Simulation summary

[MS2] Ag (remark: doubtful): density of states N(E) averaged over approximately E_F ± 0.2 eV = 0.260 states/eV per atom
[DFT (PBEsol)] ZrSiTe (P4/nmm, no. 129): B_0 = 74 GPa; vs expt.: bulk modulus 40.9 GPa (single crystal, high-pressure single-crystal X-ray diffraction)
[AM05] double perovskite MgPb2TeO6 (Fm-3m, no. 225), +0.75% isotropic strain within the (001) plane: calculated direct gap E_g,dir = 2.609 eV
[DFT (r2SCAN)] C15 KBi2, +2.4% isotropic strain within the (001) plane (remark: doubtful): density of states N(E) averaged over approximately E_F ± 0.2 eV = 0.586 states/eV per atom
[DFT (LDA)] ScSbSe2Te (R3m, no. 160), +1.5% [1-100] uniaxial strain: calculated bandgap = 0.46 eV
[DFT (r2SCAN)] TiMoN2 (P-6): E_form = -1.11 eV/atom
[SevenNet-0 (machine-learned potential)] lithium tantalum niobium oxide (Li2TaNbO6) (R3, no. 146), -1% isotropic strain within the (0001) plane: mean atomic volume = 10.8 Å³ per atom
[optB88-vdW] titanium tin platinum sulfide (TiSn2PtS8) (P2/m, no. 10), -2.25% strain along [100], no Poisson relaxation: density of states N(E) averaged over approximately E_F ± 0.4 eV = 0.164 states/eV per atom
[PBE+D3] Hg2SeTe (R3m), at 3 GPa (remark: without LO-TO splitting): highest phonon wavenumber at q = 0 (without LO–TO splitting) = 178 cm^-1
[MACE-MPA-0 (machine-learned potential)] Ca2H3PO6 (P-62m, no. 189), +2.4% [0001] uniaxial strain: strain energy per atom = 1.437 meV atom⁻¹, uniaxial stress (+ tensile, − compressive) = 1.707 GPa
[GW (G0W0 from PBE)] MoSSe (P6_3mc, no. 186), +1.6% strain along [1-100], no Poisson relaxation (remark: doubtful): calculated bandgap = 1.00 eV; vs expt.: MoSSe (P3m1): optical gap 1.78 eV (film, 1 layer, 0 K, photoluminescence of the neutral exciton)
[DFT (PBEsol)] silver nickel indium antimonide (Ag3Ni3In2Sb2) (Pmm2, no. 25): density = 8.620 g/cc, average nearest-neighbor distance = 2.591 angstrom, cell parameter a = 4.152 angstrom, cell length b = 5.469 angstrom, lattice constant c = 8.253 angstrom, average distance from the Ag site to its 11 nearest neighbors = 2.955 angstrom